DFT results

Calculations on CoHfF6 (space group Cmme) with r²SCAN yield a magnetic moment of 0.0 Bohr magnetons per atom.
With HSE06@PBE, we obtain for SnO2 (space group P3121) a computed band gap of 3.3 eV. In experiments on SnO2 (P42/mnm), the band gap is 3.5 eV (approximate).
Calculations on SrCa3CrO6 (space group C2/c) with PBE+U yield a lattice constant a of 10.41 angstrom, a b of 8.962 angstrom, a c of 6.382 angstrom and a ∠(a, c) of the conventional cell of 91.70 deg.
With TPSS, we obtain for W3Zr2Si4 (space group C2/m) (remark: doubtful: it includes the strain energy of another functional's geometry) a ΔH_f of -0.1 eV/atom.
With GGA-PBEsol, we obtain for BaCaW2O8 (space group I-4) (10 GPa) an atomic volume of 13 Å3/atom.
Calculations on ZrCrN2 (space group P4/mmm) with LDA yield an atomic volume of 10 Å3/atom.
Calculations on Ge3C5 (space group Cm) with rev-vdW-DF2 yield a lattice constant a of 12.20 angstrom, a b of 3.119 angstrom, a c of 5.377 angstrom, a density of 4.525 g/cm^3, an average nearest-neighbor distance of 1.619 angstrom and a ∠(a, c) of the conventional cell of 94.42 deg.
With GGA-PBE, we obtain for Ba6CN2Te (space group P-6m2) a lattice constant a of 7.403 angstrom, a c of 6.609 angstrom, a density of 5.250 g/cm^3 and an average nearest-neighbor distance of 2.870 angstrom.
Calculations on ZrGa2-type TiAl2 ([010] axis strained by +2%, remaining dimensions unchanged) with GGA-PBE (remark: without LO-TO splitting) yield a maximum zone-center phonon frequency (no LO-TO splitting) of 340 cm-1.
With WC, we obtain for ordered Ba0.5Sr0.5Au5 (space group P6/mmm) (under uniaxial strain of -0.8% in the [0001] direction) a density of states N(E) averaged over approximately E_F ± 0.4 eV of 0.368 states/eV per atom.
Calculations on CdMn3Se4 (space group P3m1) (+0.8% (0001) biaxial strain) with PBE0 yield a maximum local spin moment of 4.545 Bohr magnetons.
Calculations on InGaSeTe (space group R3m) (+1.2% biaxial strain in the (0001) plane) with PET-OMat-S+D3(BJ) (machine-learned potential) yield an energy relative to the unstrained structure of 2.201 meV/atom and an average in-plane stress (σ_xx + σ_yy)/2 (tensile > 0) of 0.960 GPa.
Calculations on GaAl3B2N6 (space group P3m1) with PET-MAD-S 1.6 (machine-learned potential) yield an elastic stiffness coefficient c44 of 114.9 GPa, a Hill-averaged Poisson ratio of 0.302, a Vickers hardness H_V from an empirical formula of 16.14 GPa, an isotropic aggregate V_P of 9.835 km/s, an aggregate shear-wave velocity V_S of 5.240 km/s and an elastic Debye temperature θ_D of 834.5 K.
With r²SCAN, we obtain for PbCdSeTe (space group R3m) (1.5 GPa) an atomic volume of 28 Å3/atom.
With rev-vdW-DF2, we obtain for Ga3AlB2N6 (space group Cm) a CBM effective mass of 0.34 m_e.
Calculations on InBN2 (space group Cmm2) with r²SCAN+rVV10 yield an atomic volume of 14 Å3/atom.
Calculations on V11CoB8 (space group P2/m) with GGA-PBE yield a lattice constant a of 5.692 angstrom, a b of 3.026 angstrom, a c of 11.37 angstrom and a ∠(a, c) of the conventional cell of 90.00 deg.
Calculations on CoAuCu2Sn4 (space group P3m1) (at 4.5 GPa) with GGA-PBEsol yield a density of states N(E) averaged over approximately E_F ± 0.2 eV of 0.408 states/eV per atom.
With MACE-MPA-0 (machine-learned potential), we obtain for Y2ZrO5 (space group Cmcm) (remark: without LO-TO splitting) a maximum zone-center phonon frequency (no LO-TO splitting) of 678 cm-1.
Calculations on cubic perovskite CaSnO3 (space group Pm-3m) with GGA-PBE yield an atomic volume of 13 Å3/atom. Measurements on CaSnO3 (Pm-3m) find a volume of 12.28 Å³/atom (diffraction).
Calculations on Ru3MnO8 (space group C2/m) with PET-OMat-S (machine-learned potential) yield an isotropic shear modulus μ (Hill approximation) of 90.81 GPa and an aggregate Young's modulus Y (VRH) of 235.4 GPa.
With SCAN, we obtain for AgTe2Se (space group I4/mmm) (-4.5% uniaxial strain along [001]) an atomic volume of 25 Å3/atom.
With HSE, we obtain for H2TaNbO6 (space group R-3) a computed minimum vertical band gap of 3.960 eV.
With LDA, we obtain for wurtzite AlN (remark: without LO-TO splitting) a maximum zone-center phonon frequency (no LO-TO splitting) of 732 cm-1. As measured, AlN (F-43m) has a highest zone-centre phonon of 646 cm⁻¹ (film, infrared spectroscopic ellipsometry).
With PET-OMat-S (machine-learned potential), we obtain for Hg2Be3S2Se3 (space group R3m) an atomic volume of 21 Å3/atom.
Calculations on LaAsSe3 (space group P21/m) with PET-MAD-S 1.6 (machine-learned potential) (remark: without LO-TO splitting) yield a maximum zone-center phonon frequency (no LO-TO splitting) of 260 cm-1.
Calculations on SnV2CGe2 (space group I-4m2) with r²SCAN yield an atomic volume of 18 Å3/atom.
Calculations on MnFe (space group P-6m2) with MEAM (force field) yield a wavenumber of the lowest-lying optical phonon at the Brillouin zone centre (negative if imaginary) of 124.3 cm-1.
Calculations on a sheet of SnS (+1.6% uniaxial strain along a shortest lattice vector) with LDA yield an energy relative to the unstrained structure of 0.900 meV/atom and an in-plane uniaxial stress (+ tensile, − compressive) of 0.457 N/m.
With SCAN, we obtain for Ti3Co3GeSi2 (space group P-62m) (under uniaxial strain of +2% in the [1-100] direction) a computed band gap of 0.0 eV.
With PET-MAD-S 1.6 (machine-learned potential), we obtain for scheelite RbReO4 an atomic volume of 18 Å3/atom.
With AM05, we obtain for ordered Co2Ge0.5Si0.5 (space group Pmn21) (remark: doubtful: it includes the strain energy of another functional's geometry) a ΔH_f of -0.4 eV/atom.